Calculated properties

According to HISS, AlMn2S8V3 (space group R-3m) has a maximum spin magnetic moment on a single atom of 4.479 μ_B.
At the MS-PBEl level, Cd2NiO3 (space group P-3m1) (parallel magnetic moments) shows a maximum spin magnetic moment on a single atom of 1.631 μ_B.
At the HSE06 level, F6Na2Re (space group P-3m1) shows a maximum spin magnetic moment on a single atom of 1.512 μ_B.
According to WC, CrCuS3Sr (space group P21/m) (parallel magnetic moments) has a maximum spin magnetic moment on a single atom of 2.596 μ_B.
Experiment gives NiO (Fm-3m) an ordered moment of 1.94 μB (for Ni, at 2 K, by neutron diffraction, on a powder). At the r2SCAN level, NiO (space group Cmce) (at the lattice parameters of CuO) shows a maximum spin magnetic moment on a single atom of 1.670 μ_B.
According to MS1, LiFeI4 (space group P2/m) (spins alternating (001) planes) (remark: doubtful: a label or description may not fit the structure that was computed) has a maximum spin magnetic moment on a single atom of 3.784 μ_B.
According to LDA, C4H16Cl4FeN2 (space group P21/c) (at 2 gigapascals) has a maximum spin magnetic moment on a single atom of 3.260 μ_B.
At the PBEsol level, MnCN2 (space group R-3m) shows a maximum spin magnetic moment on a single atom of 4.218 μ_B.